DFT results

Formula	Space group	System	Method	Volume [A^3/atom]	experiment
ZrV5O3	P31m	-	PET-OMat-S (machine-learned potential)	13.9	-
CaAg2SiSe4	I-42m	-	r²SCAN	24.2	-
RhSn2	I4/mcm	-	WC	19.9	volume 19.25 Å³/atom (diffraction)
SrPd2SiP	I4mm	-	LDA	17.2	-
NbNi2Cu	P4/mmm	-	HSE	12.7	-
Pb6CdSTe6	R3m	-	HSE	32.3	-
ScPtNi2	P4/mmm	at 10 GPa	r²SCAN	13.0	-
FeCoSi4	I422	-	LDA	11.7	-
Mo6As5P	P-62m	-	MACE-MPA-0 (machine-learned potential)	15.6	-
FrCs3I4	Cmmm	-	PET-MAD-S 1.6 (machine-learned potential)	60.5	-
WMo2SSe5	Cm	-	rVV10	20.9	-
rock-salt SnSe	-	-	HSE	27.0	volume 27.27 Å³/atom (diffraction)
AuZn5	P-62m	-	HISS+SOC	14.8	-
NiCoS2	R-3m	-	r²SCAN	15.4	-
AlB3As4	R3m	at 4 GPa	r²SCAN	15.3	-
Y4Co2Pt2BC	I4/mmm	-	GAM	18.4	-